Computed values

When LaYAl2 (#123) is calculated with LDA, the DOS within ~0.2 eV of E_F is 0.436 states/eV per atom and the average v_F is 4.437 10⁵ m/s.
When C18H22Al2O4Se2 (#2) (at 2 gigapascals) is calculated with HSE06+D3, the calculated energy band gap is 4.6 eV.
We ran rVV10 on U2N3I3 (Pm) and found that its formation energy per atom is -1.1 eV atom⁻¹.
When Pd4AuCuSn4 (Pm) is calculated with PBEsol, the DOS within ~0.2 eV of E_F is 0.359 states/eV per atom, the isotropic shear modulus μ (Hill approximation) is 21.51 GPa, the VRH Young's modulus is 61.00 GPa, the ν_H is 0.418, the polycrystalline longitudinal elastic wave velocity v_l is 3.841 km s⁻¹ and the isotropic aggregate V_S is 1.440 km s⁻¹.
We ran r2SCAN on WTaCo8Al2 (P3m1) (remark: doubtful) and found that its formation energy per atom is -0.1 eV atom⁻¹.
When 87R-SiC (+2.4% equibiaxial strain in (0001), other strain components zero) is calculated with PBEsol, the strain energy per atom is 21.40 meV atom⁻¹ and the average in-plane normal stress (+ tensile, − compressive) is 13.12 GPa.
We ran HSE06 on Pt2CoPdNi4Si4 (#38) (ε_biax = -0.5% in the (001) plane) and found that its DOS within ~0.4 eV of E_F is 0.193 states/eV per atom, its strain energy per atom is 0.610 meV atom⁻¹ and its average in-plane normal stress (+ tensile, − compressive) is -1.686 GPa.
We ran PBEsol on BaZrPbO5 (C2/c) (+0.5% biaxial strain in the (100) plane) and found that its volume per atom is 17 A^3/atom.
We ran r2SCAN+D3(BJ) on YBrClI (#2) (-0.5% [010] uniaxial strain) and found that its strain energy per atom is 0.124 meV atom⁻¹ and its uniaxial stress σ (positive in tension) is -0.272 GPa.
We ran r2SCAN on ErTlS2 (#166) and found that its magnetic moment is 0.8 μB per atom.
Measurements on C4F12O5Sb2 (C2/c) at ambient pressure find a volume of 14.76 Å³/atom (diffraction). When C4F12O5Sb2 (#15) (at 1 gigapascals) is calculated with r2SCAN+D3(BJ), the volume per atom is 13 A^3/atom.
We ran PET-OMat-S (machine-learned potential) on CdSnSTe (#8) and found that its bulk modulus B_0 is 19 GPa.
When CoIrNiAl (#47) is calculated with r2SCAN, the magnetic moment is 0.6 μB per atom.
When Sc4TiMnNi6 (P-3m1) is calculated with PET-OMat-S (machine-learned potential), the formation energy per atom is -0.4 eV atom⁻¹.
When ordered In0.125Ga0.875Te0.25Se0.75 (#156) (at 6 gigapascals) is calculated with r2SCAN+D3(BJ), the unit-cell parameter a is 3.737 Å, the c-axis length is 30.79 Å, the mass density is 5.939 g/cm^3, the average nearest-neighbour interatomic distance is 2.443 Å, the shortest center-to-vertex distance in the Te coordination polyhedron is 2.557 Å and the distance from tellurium to the furthest atom in its first coordination sphere is 2.717 Å.
As measured, unstrained BaAl2O4 (P6322) has a volume of 14.82 Å³/atom (diffraction). When BaAl2O4 (P6322) (+2.4% biaxial strain in the (0001) plane) is calculated with PBEsol, the volume per atom is 15 A^3/atom.
We ran LDA on CdAlAsTe (#160) and found that its formation energy per atom is -0.3 eV atom⁻¹.
When CaPtGa6 (#123) (ε_biax = +1% in the (001) plane) is calculated with TPSS, the DOS within ~0.2 eV of E_F is 0.277 states/eV per atom.
When Ba0.5Sr0.5TiO3 (alloy, Pm-3m) is measured, the optical gap is 3.96 eV (film). When ordered Ba0.5Sr0.5TiO3 (#123) (ε_biax = +0.8% in the (001) plane) is calculated with HSE06, the calculated energy band gap is 3.2 eV.
When Mg2FeH6 (#225) (shear strain of +6.75% between the [110] and [001] directions) is calculated with PBEsol, the min. optical phonon freq. at Γ (imag. as negative) is 186.0 cm⁻¹.
When KNiCl3 (#221) is calculated with HSE06 (remark: not the ground state; doubtful), the DOS within ~0.2 eV of E_F is 0.265 states/eV per atom.
When TaNb2Si2 (#127) is calculated with MACE-MPA-0 (machine-learned potential), the isotropic shear modulus μ (Hill approximation) is 128.6 GPa, the VRH Young's modulus is 325.1 GPa, the elastic stiffness constant C11 is 383.1 GPa, the elastic stiffness constant C12 is 159.1 GPa, the elastic stiffness constant C13 is 159.4 GPa and the elastic stiffness constant C33 is 347.6 GPa.
We ran MS-PBEl on K5CoSeO2 (#123) and found that its maximum site-projected spin moment is 1.785 μB.
We ran PBEsol on Ir7Hg (#225) and found that its polycrystalline longitudinal elastic wave velocity v_l is 5.051 km s⁻¹, its isotropic aggregate V_S is 2.744 km s⁻¹ and its Debye temperature from elastic constants is 372.1 K.
We ran r2SCAN on Li2AgAsI6 (#148) (at 4 gigapascals) (remark: doubtful) and found that its CBM effective mass is 0.43 mₑ.
When Sr2Ca2Sb2Se (I4/mmm) is calculated with rSCAN, the CBM effective mass is 0.29 mₑ.
We ran HSE06 on BaMoS3 (#221) (remark: without LO-TO splitting) and found that its highest Γ-point phonon frequency is 334 cm⁻¹.
When ordered Mg0.25Cd0.25Zn0.25Hg0.25Te (#25) (+2% [010] uniaxial strain, lateral dimensions fixed) is calculated with r2SCAN, the CBM effective mass is 0.09 mₑ.
When ordered LuAs0.125P0.375Sb0.5 (#139) is calculated with PET-OMat-S (machine-learned potential) (remark: without LO-TO splitting), the highest Γ-point phonon frequency is 231 cm⁻¹.
In experiments on unstrained TiRh (phase not stated), the band gap is 0 eV (a metal, no gap). We ran HSE12s on L10 TiRh (+1.5% [001] uniaxial strain) and found that its calculated energy band gap is 0.0 eV.
We ran PET-OMAD-S (machine-learned potential) on CsKMgPb (P21/m) and found that its isotropic shear modulus μ (Hill approximation) is 5.68 GPa, its VRH Young's modulus is 14.37 GPa, its ν_H is 0.264, its polycrystalline longitudinal elastic wave velocity v_l is 2.130 km s⁻¹, its isotropic aggregate V_S is 1.206 km s⁻¹ and its Debye temperature from elastic constants is 114.1 K.
We ran PBEsol0 on YInCl6 (#5) and found that its photon energy at which the absorption coefficient reaches 10 μm⁻¹ is 5.994 eV, its reflectivity R(λ = 589 nm) is 7.552 %, its n(589 nm) is 1.758, its absorption index k at 589 nm is 0.000, its n(193 nm) is 2.128 and its absorption index k at 193 nm is 0.384.